Calculated properties

Compound & Symmetry & Case & lab value & Method & Remark & Result \\
\hline
Hf2ScN & P63/mmc & - & - & MACE-MPA-0 (machine-learned potential) & - & shear modulus (Hill average) 70.22 GPa; Young's modulus (Hill average) 176.3 GPa; elastic constant C11 254.0 GPa; elastic constant C12 79.63 GPa; elastic constant C13 52.55 GPa; elastic constant C33 211.5 GPa \\
BaSrCd2 & R3m & - & - & HSEsol & - & theoretical band gap 0.00 eV \\
Ca-Pt-Ga-Sn compound CaPt$_2$GaSn & P4/nmm & - & - & HSE06 & - & density of states within about 0.2 eV of the Fermi level 0.446 states/eV per atom \\
Ni-Pt-Al compound Ni$_2$PtAl$_5$ & Imm2 & - & - & SevenNet-l3i5 (machine-learned potential) & without LO-TO splitting & top optical phonon 394 cm-1 \\
PuO & R-3m & +0.8% uniaxial strain along [1-100] & - & r²SCAN & - & net moment 0.00 μB/atom \\
Ba$_2$LaNbO$_6$ (barium lanthanum niobium oxide) & C2/m & - & - & HSE06 & doubtful & hole mass (harmonic mean over directions) 2.801 m_e \\
BaGd$_2$Se$_3$ (barium gadolinium selenide) & C2/m & (100) plane strained biaxially by +1.6% & - & MACE-MPA-0 (machine-learned potential) & - & energy relative to the unstrained cell 4.164 meV/atom; mean in-plane stress, positive in tension 1.457 GPa \\
nitrosyl bromide & Pnma & - & - & r2SCAN+D3(BJ) & - & volume 20.4 Å³/atom \\
La$_2$MnZnAs$_2$S$_2$ & P$\bar{4}$m2 & (100) plane strained biaxially by +1% & - & MACE-MPA-0 (machine-learned potential) & - & energy relative to the unstrained cell 1.093 meV/atom; mean in-plane stress, positive in tension 0.761 GPa \\
Y4Au3Sb & I4/mmm & - & - & LDA & - & energy of formation -0.89 eV/atom \\
CI4 & I-42m & -0.8% uniaxial strain along [110] & - & rev-vdW-DF2 & - & energy relative to the unstrained cell 0.126 meV/atom; uniaxial stress, positive in tension -0.113 GPa \\
ordered As$_2$Te$_{1.5}$S$_{1.5}$ & Cm & - & - & rev-vdW-DF2 & doubtful & hole mass (harmonic mean over directions) 0.838 m_e \\
SrCaB4C4 & P4/mcc & - & - & r²SCAN & - & hole mass (harmonic mean over directions) 0.555 m_e; energy relative to the I422 order -1.377 meV/atom \\
ZrCoPtAl & F-43m & - & - & r²SCAN & - & net moment 0.49 μB/atom \\
Fe-Co-Ni compound FeCo$_2$Ni$_9$ & P4/mmm & at 4 GPa & - & HSEsol & - & net moment 1.18 μB/atom \\
V-Ni-Bi compound VNiBi & P6$_3$/mmc & - & - & HISS & not the ground state & density of states within about 0.4 eV of the Fermi level 0.302 states/eV per atom; spin polarisation near the Fermi level 5.12 %; largest spin moment on one atom 2.610 μB \\
La$_4$AsTe$_3$ & Cmmm & - & - & r²SCAN & - & lattice constant a 9.152 Å; lattice constant b 12.86 Å; lattice constant c 4.511 Å; density 6.340 g/cm³; mean distance to the nearest neighbour 3.135 Å \\
ScTiSnN (scandium titanium tin nitride) & P$\bar{3}$m1 & - & - & PBEsol+DMFT & - & largest lasting moment of a d shell in the paramagnet 0.152 μB; largest instantaneous moment of a d shell 1.572 μB; mass enhancement of the quasiparticles 1.126 \\
Nb-V-Pt compound Nb$_2$V$_2$Pt & Pm & ordered Pm structure with 52% unlike-atom pairs & - & AM05 & doubtful: it includes the strain energy of another functional's geometry & energy of formation -0.18 eV/atom \\
NaCl-type gallium(II) telluride & - & at 2 GPa & - & HSE06 & - & density of states within about 0.2 eV of the Fermi level 0.369 states/eV per atom; mean Fermi velocity 12.18 10⁵ m/s \\
Zn-Y-Pd compound ZnY$_2$Pd$_3$ & P4/mmm & lattice fixed to that of MgY$_2$Pd$_3$ & - & r2SCAN+SOC & - & theoretical band gap 0.00 eV \\
perovskite-type YRh$_3$B & Pm$\bar{3}$m & - & volume = 14.44 Å³/atom (diffraction) & r²SCAN & - & volume 14.6 Å³/atom \\
cubic rubidium nickel trifluoride & - & - & RbNiF3 (P63/mmc): volume = 14.09 Å³/atom (diffraction) & PBEsol & - & volume 13.2 Å³/atom \\
ReB2 & P63/mmc & - & - & r²SCAN & - & density of states within about 0.4 eV of the Fermi level 0.351 states/eV per atom \\
wolframite-type GaTaO4 & P2/c & -1% biaxial strain in the (010) plane & - & HSE06 & doubtful & hole mass (harmonic mean over directions) 1.248 m_e \\
ordered Hf$_{0.5}$Zr$_{0.5}$Fe$_2$ & P$\bar{3}$m1 & lattice fixed to that of HfTiFe$_4$ & - & r²SCAN & - & density of states within about 0.4 eV of the Fermi level 0.523 states/eV per atom; spin polarisation near the Fermi level -0.96 %; shear modulus (Hill average) 97.20 GPa; Young's modulus (Hill average) 247.9 GPa; elastic constant C11 327.3 GPa; elastic constant C12 113.5 GPa \\
Sn$_3$S$_4$Se$_2$ & - & ultrathin sheet, biaxially strained in plane by +3% & - & PET-MAD-S 1.6 (machine-learned potential) & - & energy relative to the unstrained cell 19.92 meV/atom; mean in-plane stress, positive in tension 2.494 N/m \\
Al2PSb & P3m1 & - & - & PBEsol & - & volume 24.5 Å³/atom \\
Sr-Cd-Ga compound Sr$_4$Cd$_3$Ga & Pmm2 & - & - & PBEsol & - & volume 32.7 Å³/atom \\
Hf-Cr-Al compound HfCr$_4$Al$_3$ & P4/mmm & - & - & PBEsol & - & lowest optical phonon at the zone centre (negative if imaginary) 97.73 cm⁻¹ \\
LuScCu$_2$O$_2$Se$_2$ & P4mm & at 20 GPa & - & HSE06 & - & lattice constant a 3.617 Å; lattice constant c 8.099 Å; density 8.414 g/cm³; mean distance to the nearest neighbour 2.239 Å; shortest distance from Lu to its first shell of neighbours 2.147 Å; longest distance from Lu to its first shell of neighbours 2.147 Å \\
Sr$_2$CoGa$_2$O$_6$ (strontium cobalt gallium oxide) & C2/m & - & - & PBEsol & - & net moment 0.27 μB/atom \\